DFT results

hexagonal VMo3S8 (P-6m2, hexagonal), pressure: 4.5 GPa | SOGGA11 | calculated band-gap energy: 0.00 eV
orthorhombic SnLi8GeO8 (Amm2, orthorhombic), strained +3% in shear between [010] and [001] | evGW@r2SCAN | calculated band-gap energy: 6.80 eV
trigonal Al10WTa (P312, trigonal) | hybrid DFT (HSE06) | calculated band-gap energy: 0.00 eV
trigonal Zn2MgO3 (P-3m1, trigonal) | DFT (PBEsol) | calculated band-gap energy: 1.56 eV [expt.: Zn2MgO3 (alloy, P63mc): band gap = 3.99 eV (film, optical transmission)]
Ba2SrCl6 (P-62m) | AM05 | calculated band-gap energy: 4.38 eV
tetragonal Ga5RhU (P4/mmm, tetragonal), +0.8% uniaxial deformation along [100] | MS1 | calculated band-gap energy: 0.00 eV
orthorhombic TeO2Cl2 (Fdd2, orthorhombic) | DFT (LDA) | calculated band-gap energy: 1.75 eV
LaIrH6 (R-3m), on the lattice of LaCrH6 | DFT (PBEsol) | calculated band-gap energy: 2.33 eV
MgCd2ZnTe4 (P-42m) | HSEsol | calculated band-gap energy: 2.00 eV
orthorhombic Be5STe4 (Imm2, orthorhombic) | evGW@r2SCAN | calculated band-gap energy: 2.77 eV
B4BiAsSb2 (Amm2), -0.8% biaxial strain in the (001) plane | B3PW91 | calculated band-gap energy: 1.53 eV
triclinic C18H14O2Se2 (P-1, triclinic), +3% biaxial strain parallel to (001), zero out-of-plane strain | r2SCAN50 | calculated band-gap energy: 3.82 eV
Ag2CuAl4 (R-3m) | vdW-DF | calculated band-gap energy: 0.00 eV
tetragonal MnN (manganese mononitride) (I4/mmm, tetragonal), -1% (001) biaxial strain | DFT (r2SCAN) | calculated band-gap energy: 0.00 eV
Pt4Si (P4/nmm) | hybrid DFT (HSE06) | calculated band-gap energy: 0.00 eV
rhombohedral NiPt3S8 (R-3m, rhombohedral), +2.4% (10-10) biaxial strain | r2SCAN+rVV10 | calculated band-gap energy: 0.37 eV
orthorhombic NaAs3O4I2 (Amm2, orthorhombic), pressure: 4 GPa | M06 | calculated band-gap energy: 1.98 eV
tetragonal Hg3BeS4 (I-42m, tetragonal) | WC | calculated band-gap energy: 0.36 eV
trigonal Ga2Al2SSe5 (P-3m1, trigonal) | HSE06+D3(BJ) (remark: doubtful) | calculated band-gap energy: 0.34 eV
triclinic ZnCd2PbSe4 (P1, triclinic), 54% unlike-species pairs, P1 ordering | DFT (r2SCAN) | calculated band-gap energy: 1.24 eV
tetragonal AlHg2LiSe4 (I-4, tetragonal) | TASK | calculated band-gap energy: 2.10 eV
triclinic C14H16N2O6 (P-1, triclinic), pressure: 4 GPa | MVS | calculated band-gap energy: 1.84 eV
triclinic HfGeSn2Se8 (P-1, triclinic) | HSE06+D3(BJ) (remark: doubtful) | calculated band-gap energy: 0.30 eV
WNbO4 (I41md), on the lattice of WVO4 | hybrid DFT (HSE06) | calculated band-gap energy: 0.00 eV
tetragonal AlAg2H5 (P4/mmm, tetragonal) | hybrid DFT (HSE06) | calculated band-gap energy: 0.43 eV
α-oxygen, initial space group C2/c | DFT (LDA) | calculated band-gap energy: 1.39 eV
monoclinic C4H6O4 (P2_1/c, monoclinic) | r2SCAN+D3(BJ) | calculated band-gap energy: 3.81 eV
rhombohedral AlNi2PtSc4 (R-3m, rhombohedral), -0.5% (0001) biaxial strain | hybrid DFT (HSE06) | calculated band-gap energy: 0.00 eV
CuInSnTe4 (I-4) | evGW0@r2SCAN | calculated band-gap energy: 1.05 eV
triclinic C13H16Ru (P-1, triclinic), pressure: 2 GPa | rVV10 | calculated band-gap energy: 2.96 eV
monoclinic Hg3Cd2Se2TeS2 (Pm, monoclinic) | hybrid DFT (HSE06) | calculated band-gap energy: 0.23 eV
orthorhombic MoV2O8 (Cmm2, orthorhombic), +1.5% uniaxial deformation along [100] | evGW0@PBEsol (remark: doubtful: differences from other cells or methods may come from unequal k-meshes, smearings or other settings) | calculated band-gap energy: 2.40 eV